r2SCAN+D3(BJ)-ATM gives As$_4$O$_3$S$_3$ (space group C2, No. 5) an atomic volume of 21 Å³/atom.
EAM (force field) predicts that Al$_{11}$Ni$_2$TaTi$_2$ (space group P4mm, No. 99) ((100) in-plane biaxial strain of +2%) has an atomic volume of 16 Å³/atom.
GFN1-xTB (tight binding) gives cubic aluminium arsenide an atomic volume of 22 Å³/atom. When AlAs (F-43m) is measured, the volume is 22.67 Å³/atom (diffraction).
MACE-MPA-0 (machine-learned potential) predicts that Ti$_3$NbO$_8$ (space group C2/m, No. 12) has an atomic volume of 11 Å³/atom.